Task: estimate the DFT (PBEsol) result for a Mg dopant on a Sr site in scheelite-type SrMoO$_4$ (1 in every 4 substituted).
Answer: calculated maximum gap around the Fermi energy 3.583 eV and calculated occupied-unoccupied gap 3.583 eV

Q: What does DD-r²SCANH give for Ge$_2$SiN$_4$ (I-42d, tetragonal)?
A: The calculated maximum gap around the Fermi energy is 4.697 eV and the calculated occupied-unoccupied gap is 4.697 eV.

Task: estimate the hybrid DFT (HSE06) result for sulfur on the oxygen site (S_O) in KZn2BO3Br2 (No. 155) (1 in every 12 substituted).
Answer: calculated maximum gap around the Fermi energy 4.773 eV and calculated occupied-unoccupied gap 4.773 eV
As measured, undoped KZn2BO3Br2 (R32) has an optical gap of 6.01 eV (UV absorption edge).

Q: What does PBEsol+U give for BaNiO3 (P63mc)?
A: The calculated maximum gap around the Fermi energy is 1.441 eV and the calculated occupied-unoccupied gap is 1.441 eV.

Task: estimate the evGW@r²SCAN result for Ba2LaTaO6 (R-3).
Answer: calculated maximum gap around the Fermi energy 5.592 eV and calculated occupied-unoccupied gap 5.592 eV

Q: What does AM05 give for Se substituting for S in CsCu3S2 (P-3m1) (1 in 12)?
A: The calculated maximum gap around the Fermi energy is 1.677 eV and the calculated occupied-unoccupied gap is 1.677 eV.

Q: What does hybrid DFT (HSE06) give for a Re dopant on a Ta site in wolframite-type GaTaO$_4$ (1 in every 4 substituted)?
A: The calculated maximum gap around the Fermi energy is 1.883 eV, the calculated occupied-unoccupied gap is 1.883 eV, the total spin moment per cell is 2 μ_B and the largest atomic spin magnetic moment is 1.053 μ_B.
In experiments on undoped GaTaO4 (P2/c), the band gap is 4.61 eV (powder, diffuse reflectance).

Q: What does LAK give for Pt substituting for Si in cubic CaSiO3 perovskite (Pm-3m) (1 in 8)?
A: The calculated maximum gap around the Fermi energy is 2.925 eV and the calculated occupied-unoccupied gap is 2.925 eV.

Q: What does sX-LDA give for SrTa$_4$O$_{11}$ (P6$_3$22, hexagonal)?
A: The calculated maximum gap around the Fermi energy is 4.694 eV and the calculated occupied-unoccupied gap is 4.694 eV.

Task: estimate the rev-vdW-DF2 result for Bi substituting for Te in MoSTe (Pnma) (1 in 8).
Answer: calculated maximum gap around the Fermi energy 0.452 eV and calculated occupied-unoccupied gap 0.000 eV

Q: What does DFT (PBEsol) give for a neutral Mn-on-Mg antisite defect in Li$_2$MgMnF$_6$ (R3, rhombohedral) (40-atom host supercell)?
A: The calculated maximum gap around the Fermi energy is 2.420 eV and the calculated occupied-unoccupied gap is 2.420 eV.

Q: What does DD-r²SCANH give for a neutral I vacancy (site 3 of 3) in Na4LiI5 (R-3m) (30-atom cell) (remark: doubtful: the moment doesn't fit the electron count, so bands are partly filled on this k-mesh)?
A: The calculated maximum gap around the Fermi energy is 3.624 eV, the calculated occupied-unoccupied gap is 0.000 eV, the total spin moment per cell is 0.500 μ_B and the largest atomic spin magnetic moment is 0.011 μ_B.